Calculated properties

With SevenNet-l3i5 (machine-learned potential), we obtain for Heusler AuCuZn2 (+1% uniaxial strain along [111]) a volume of 14.8 Å³ per atom. Experimentally, unstrained AuCuZn2 (Fm-3m) has a volume of 14.26 Å³/atom (diffraction).

With BLYP, we obtain for hexagonal NiAl7 [P-6m2] (+2.25% biaxial strain in the (0001) plane, other dimensions held) a density of states within about 0.2 eV of the Fermi level of 0.419 states/eV per atom, an energy relative to the unstrained cell of 6.562 meV/atom and a mean in-plane stress, positive in tension of 2.557 GPa.

Calculations on L10 PdZn [P4/mmm] (-2% uniaxial strain along [100]) with PBEsol yield a density of states within about 0.2 eV of the Fermi level of 0.209 states/eV per atom, a mean Fermi velocity of 11.15 10⁵ m/s, an energy relative to the unstrained cell of 3.061 meV/atom and a uniaxial stress, positive in tension of -3.431 GPa.

Calculations on tetragonal Nb3RuCN2 [I4mm] with LAK yield a density of states within about 0.2 eV of the Fermi level of 0.521 states/eV per atom.

Calculations on tetragonal Mn3Fe3GaGe [P4mm] with LDA yield a computed band gap of 0.00 eV.

Calculations on rhombohedral SrAl2ZrO6 [R32] with HSE06@PBE yield a computed smallest direct gap of 5.545 eV.

Calculations on triclinic In5GaAs2P4 [P1] with HSE06@PBE yield a computed band gap of 1.15 eV.

With HSE06@PBE, we obtain for monoclinic Al3B5N8 [C2] (+3% biaxial strain in the (100) plane) a computed band gap of 4.21 eV.

With LDA, we obtain for cubic LiSrZrNbO6 [F-43m] a mean electron effective mass of 0.46 electron masses.

With r2SCAN, we obtain for cubic TlPbBr3 [Pm-3m] (on the lattice of KPbBr3) (remark: doubtful) a mean electron effective mass of 0.63 electron masses.

With HSE06@PBE, we obtain for monoclinic SnSiO4 [Pc] (+3% uniaxial strain along [010], other dimensions held) a computed band gap of 4.94 eV.

With r2SCAN, we obtain for monoclinic SiGe [Cm] a formation energy of 0.01 eV per atom.

Calculations on a nanosheet of W2Se3S with PBEsol (remark: doubtful) yield a mean electron effective mass of 0.45 electron masses.

Calculations on monoclinic IrPdGeSi [Pm] (+1.2% biaxial strain in the (100) plane) with MACE-MPA-0 (machine-learned potential) yield a volume of 15.6 Å³ per atom.

Calculations on HfTiC2 [P4/mmm] with PBE yield a bulk modulus of 248 GPa.

Calculations on GeSi3C6 [Cm] (-2% biaxial strain in the (001) plane) with PBE yield a lattice constant a of 16.56 Å, a lattice constant b of 2.765 Å, a lattice constant c of 4.330 Å, a density of 3.951 g/cm³, a mean distance to the nearest neighbour of 1.707 Å and a shortest distance from Ge to its first shell of neighbours of 2.155 Å.

With PET-OMAD-S (machine-learned potential), we obtain for WNi2Al [Fm-3m] (at 4 GPa) a lowest optical phonon at the zone centre (negative if imaginary) of 147.6 cm⁻¹.

With GFN1-xTB (tight binding), we obtain for orthorhombic InGa2P3 [Imm2] a volume of 23.4 Å³ per atom.

With PBE, we obtain for orthorhombic HfTiS4 [Pmmn] a mean electron effective mass of 1.37 electron masses.

Calculations on monoclinic In6Se7 [P21/m] (+2% uniaxial strain along [100]) with HSE06 (remark: doubtful: the step to a band edge, which was taken from another method's bands, may not hold here) yield a computed band gap of 0.67 eV. In experiments on unstrained In6Se7 (monoclinic, In6Te7 type, P21/m), the band gap is 0.34 eV (indirect).

Calculations on δ2-MoN (+6.75% shear strain between [1-100] and [11-20]) with MACE-MPA-0 (machine-learned potential) yield an energy relative to the unstrained cell of 27.02 meV/atom and a shear stress of 12.73 GPa.

With r2SCAN, we obtain for cubic Li2MgIn [Fm-3m] a density of states within about 0.2 eV of the Fermi level of 0.279 states/eV per atom and a mean Fermi velocity of 10.61 10⁵ m/s.

Calculations on CaMg2PBi [P3m1] with PET-OMat-S+D3(BJ) (machine-learned potential) yield a volume of 24.8 Å³ per atom.

With HSE06@PBE, we obtain for α-LiAlO2 [R-3m] a computed band gap of 8.70 eV.